Task: estimate the TM result for Mg3Nb2 [R-3m].
Answer: average DOS within approximately ±0.2 eV of the Fermi level 0.775 states/eV per atom

Q: What does DFT (LDA) give for CaPt2Sn [P4/mmm]?
A: The average DOS within approximately ±0.2 eV of the Fermi level is 0.458 states/eV per atom and the average Fermi velocity is 6.754 10⁵ m/s.

Task: estimate the DFT (r2SCAN) result for La2Au3Zn [Pmm2].
Answer: average DOS within approximately ±0.2 eV of the Fermi level 0.719 states/eV per atom, isotropically averaged Drude plasma energy 4.196 eV and direction-averaged ρλ 15.34 10⁻¹⁶ Ω m²

Task: estimate the DFT (r2SCAN) result for CoNiGe2Si2 [R-3m].
Answer: average DOS within approximately ±0.2 eV of the Fermi level 0.180 states/eV per atom

Task: estimate the DFT (r2SCAN) result for Sc2GaAl [Pmma].
Answer: average DOS within approximately ±0.2 eV of the Fermi level 0.409 states/eV per atom

Q: What does mBEEF give for TiTa2CN2 [P3m1]?
A: The average DOS within approximately ±0.2 eV of the Fermi level is 0.439 states/eV per atom, the spin polarisation of the electronic states near the Fermi level is 20.44 % and the largest single-site spin moment (m_max) is 0.537 Bohr magnetons.

Q: What does HSE12 give for HfMoZn4 [F-43m]?
A: The average DOS within approximately ±0.2 eV of the Fermi level is 0.309 states/eV per atom.

Task: estimate the optB86b-vdW result for Ti3NbCu2 [P4/mmm].
Answer: average DOS within approximately ±0.2 eV of the Fermi level 1.486 states/eV per atom

Q: What does DFT (r2SCAN) give for fluorite-type NiSi2 (+3% uniaxial strain along [110], other dimensions held)?
A: The average DOS within approximately ±0.2 eV of the Fermi level is 0.279 states/eV per atom, the average Fermi velocity is 6.645 10⁵ m/s, the isotropically averaged Drude plasma energy is 5.450 eV, the direction-averaged ρλ is 13.51 10⁻¹⁶ Ω m², the strain energy is 8.527 meV per atom and the uniaxial stress (+ tensile, − compressive) is 7.003 GPa.
Experiment gives unstrained NiSi2 (Fm-3m) a plasma energy of 4.6 eV.

Q: What does TM give for Mo2GeSn [R-3m]?
A: The average DOS within approximately ±0.2 eV of the Fermi level is 0.821 states/eV per atom.

Task: estimate the r2SCAN+D3(BJ)+SOC result for Sn3Se4Te2 [P-3m1] (-1.6% uniaxial strain along [11-20]).
Answer: average DOS within approximately ±0.2 eV of the Fermi level 0.167 states/eV per atom

Task: estimate the optB86b-vdW result for In2Ga3P3Bi2 [R3m].
Answer: average DOS within approximately ±0.2 eV of the Fermi level 0.132 states/eV per atom